According to optB88-vdW, CoN (space group F-43m) has a volume of 9.7 Å³/atom. According to WC, Sr2YRuO6 (space group C2/m) has a magnetic moment of 0.30 μB/atom. According to r2SCAN, LiAlO2 (space group Aem2) has a formation energy of -2.91 eV/atom. As measured, LiAlO2 (P41212) has a formation enthalpy of -1190 kJ/mol, or -3.08 eV/atom (298 K, Kubaschewski's thermochemical tables). At the r2SCAN level, NiGaSe$_2$ (space group Pmn2$_1$, #31) shows a computed band gap of 0.00 eV. At the revM06 level, NpCl3 (space group P63/m) shows a largest spin moment on one atom of 3.984 μB. At the WC level, NaBiS$_2$ (space group R3m, #160) shows an electron effective mass of 0.22 m_e. According to DD-RSH-CAM, B6NP5 (space group Pmm2) has a computed smallest direct gap of 1.677 eV and a median energy of the optical transitions of 7.208 eV. At the LDA level, Ca$_2$CdZnO$_2$S$_2$ (space group P3m1, #156) shows an electron effective mass of 0.29 m_e. According to HSE06, ordered Mg$_{0.5}$Cd$_{0.5}$Te (space group Amm2, #38) (under uniaxial strain of +2% in the [010] direction) has a computed band gap of 2.13 eV. At the HSE06 level, HfTe$_3$Se (space group Ama2, #40) shows a formation energy of -0.66 eV/atom. At the PBEsol level, Ba3Ge2Si2 (space group Immm) (at 6 GPa) shows a computed band gap of 0.00 eV. At the PET-MAD-S 1.6 (machine-learned potential) level, Ga$_3$Al$_5$N$_7$P (space group P3m1, #156) shows a volume of 11.7 Å³/atom. According to PBEsol, LiYbRhSb (space group F$\bar{4}$3m, #216) has a density of states within about 0.2 eV of the Fermi level of 2.964 states/eV per atom, a mean Fermi velocity of 0.754 10⁵ m/s, a spin polarisation near the Fermi level of -67.48 % and a largest spin moment on one atom of 0.295 μB. According to r2SCAN, MgBe$_3$Ge$_4$P$_8$ (space group C2, #5) (biaxial ε$_∥$ = -2.25%, (001) plane) (remark: doubtful: two programs disagree under PBEsol) has an energy relative to the unstrained cell of 11.70 meV/atom. At the vdW-DF level, PtV2S6 (space group C2/m) (+2% uniaxial strain along [010]) shows a density of states within about 0.2 eV of the Fermi level of 0.192 states/eV per atom. At the LDA level, Cu$_2$Bi$_2$O$_2$SSe (space group P4mm, #99) shows a hole mass (harmonic mean over directions) of 0.530 m_e.